| Crystal | Symmetry | System | experimental value | Theory | Remark | Result |
|---|---|---|---|---|---|---|
| NbW3Si8 | P4/mmm | neutral W vacancy (site 2 of 2), 48-atom cell | - | SCAN | - | density of states within about 0.4 eV of the Fermi energy 0.217 states/eV per atom |
| tetragonal AuAg<sub>4</sub> intermetallic | I4/m, No. 87 | (110)-oriented surface, 4.5 Å thick layer | - | PBEsol | - | density of states within about 0.2 eV of the Fermi energy 0.246 states/eV per atom |
| cubic TaNbW<sub>2</sub> intermetallic | F-43m, No. 216 | Ti<sub>Nb</sub>, 1 in every 8 substituted | - | MS0 | - | density of states within about 0.4 eV of the Fermi energy 0.738 states/eV per atom |
| trigonal HgZn<sub>3</sub>S<sub>3</sub>Te | P3m1, No. 156 | (11-20)-oriented surface, 4.0 Å thick layer | - | PBEsol | - | calculated direct band gap 2.374 eV |
| orthorhombic CaMgCu intermetallic | Pbcm, No. 57 | (100)-oriented surface, 17.1 Å thick layer | - | HSE06 | - | density of states within about 0.2 eV of the Fermi energy 0.488 states/eV per atom |
| cubic AgAuPdSn intermetallic | F-43m, No. 216 | (110)-oriented surface, 18.4 Å thick layer | - | HISS | - | density of states within about 0.2 eV of the Fermi energy 0.268 states/eV per atom |
| monoclinic nickel tungsten oxide (NiWO<sub>4</sub>) | P2/c, No. 13 | Ru<sub>Ni</sub>, 1 in every 4 substituted | NiWO4 (P2/c): optical gap = 3.0 eV (from a Tauc plot that assumes an indirect gap, at room temperature, by optical absorption, on a platelet of compacted powder) | HISS | not the ground state; doubtful | calculated widest DOS gap near the Fermi level E<sub>F</sub> 2.147 eV |
| tetragonal MnNiSn<sub>4</sub> intermetallic | I422, No. 97 | - | - | PBEsol+DMFT | - | long-time d-shell moment in the paramagnet (maximum over sites) 2.582 μ_B; highest instantaneous on-site magnetic moment of the d electrons 3.019 μ_B |
| cubic gold zinc germanide (AuZnGe) | F-43m, No. 216 | (110)-oriented surface, 10.7 Å thick layer | - | LDA | - | work function Φ 4.87 eV |
| Ca2Ru3O8 | C2/m | (110) surface, 9.9 Å film | - | r²SCAN | - | average nearest-neighbor distance 1.993 Å; vertical distance between the film's topmost and bottommost nuclei 9.114 Å; min. internuclear distance 1.760 Å |
| triclinic La<sub>6</sub>GeP<sub>2</sub>Te<sub>3</sub> | P-1, No. 2 | - | - | PBEsol | - | density of states within about 0.4 eV of the Fermi energy 0.383 states/eV per atom |
| wurtzite-derived ZnSiN<sub>2</sub> | - | In<sub>Zn</sub>, 1 in every 8 substituted | - | HSE06 | - | calculated widest DOS gap near the Fermi level E<sub>F</sub> 3.935 eV; calculated ε(lowest unoccupied) − ε(highest occupied) 0.000 eV |